First-principles data

| formula | space group | case | method | remark | result | experimental value |
|---|---|---|---|---|---|---|
| ordered Si0.5Sn0.5 | #156 | - | r²SCAN | doubtful | density of states within about 0.4 eV of the Fermi energy 0.119 states/eV per atom | - |
| ordered InP0.25Sb0.75 | #25 | neutral Va_{Sb} center (site 1 of 2), 32-atom supercell, referenced to the pure elements | r²SCAN | doubtful: it includes the strain energy of another functional's geometry | formation enthalpy 2.82 eV | - |
| alpha-cristobalite GeO2 | P41212 | - | PET-MAD-S 1.6 (machine-learned potential) | - | volume per atom 14.7 Å3/atom | GeO2 (P42/mnm): volume 9.20 Å³/atom (diffraction) |
| MgSnZn8O10 | P-4 | - | PBE | - | heat of formation -1.44 eV per atom | - |
| ordered Cd0.5Zn0.5Cl2 | #12 | - | PBEsol+D3(BJ) | - | heat of formation -1.24 eV per atom | - |
| AlBN2 | #156 | (11-20) surface, t_film = 4.3 Å | PBEsol | - | electron affinity (EA) 3.14 eV | - |
| GeMoSi | #107 | (110) surface, t_film = 11.6 Å | revPBE | - | density of states within about 0.2 eV of the Fermi energy 0.547 states/eV per atom | - |
| scheelite-type silver perrhenate | - | (001) surface, t_film = 5.8 Å | PBE | - | electron affinity (EA) 5.17 eV | - |
| BaClK3Se2 | #123 | neutral Va_{Cl} center, 28-atom host supercell | HSE06 | - | calculated largest gap near E_F 1.027 eV; largest local magnetic moment (spin contribution) 0.007 μB | - |
| gallium aluminum antimonide Ga2AlSb3 | #44 | (010) surface, t_film = 13.0 Å | PET-MAD-S 1.6 (machine-learned potential) | - | γ_surf 0.55 J/m² | - |
| ordered W0.5Mo0.5Te2 | #8 | - | rVV10 | - | cell parameter a 14.40 Å; cell length b 3.605 Å; lattice constant c 6.243 Å; density 8.183 g/cm^3; mean NN distance 2.766 Å; lattice angle β of the conventional cell 98.31 degrees | - |
| tantalum diselenide (TaSe2) | #194 | 2D sheet, 4-layer slab | optB88-vdW | - | density of states within about 0.2 eV of the Fermi energy 0.817 states/eV per atom | - |
| CN4Ti5 | #12 | neutral Va_{N} center (site 1 of 2), 30-atom supercell, referenced to the pure elements | r²SCAN | - | formation enthalpy 3.07 eV | - |
| CdCuMg2O8Zn4 | #6 | - | LDA | doubtful | density of states within about 0.4 eV of the Fermi energy 0.208 states/eV per atom; spin polarization around the Fermi energy -50.28 % | - |
| B2 nickel monoaluminide | - | Hg_{Al} center, on 1 of 16 sublattice sites | PBE | - | ΔE_sub 2.26 eV | - |
| HfTi3O8 | I-42m | - | PET-MAD-S 1.6 (machine-learned potential) | - | volume per atom 10.2 Å3/atom | - |